DFT results

## ilmenite NiTiO3 (space group R-3), -1.5% uniaxial strain along [0001], other dimensions held
PBEsol results
remark: not the ground state; without LO-TO splitting
highest optical phonon frequency at Γ: 667 cm-1
experiment: unstrained NiTiO3 (R-3): highest zone-centre phonon = 705 cm⁻¹ (powder, Raman spectroscopy)

## K2ZnCdSTe2 (space group Cm, no. 8)
r2SCAN results
mh* (harmonic average over directions): 0.523 m₀
highest Gamma-point phonon wavenumber of the calculated cell: 341.9 cm-1
mixing energy relative to K2Cd2STe2 and K2Zn2STe2 in the C2/m structure: 7.092 meV atom⁻¹

## cubic perovskite potassium tantalum oxide, -0.75% biaxial strain in the (110) plane
rVV10 results
calculated energy band gap: 2.2 eV
experiment: unstrained KTaO3 (cubic perovskite, Pm-3m): band gap = 3.65 eV (77 K, second of two analyses of same data, Faraday effect)

## ordered AlSeBr0.25Cl0.25I0.5 (space group P1, no. 1)
HSE06+D3(BJ) results
bulk modulus K: 17 GPa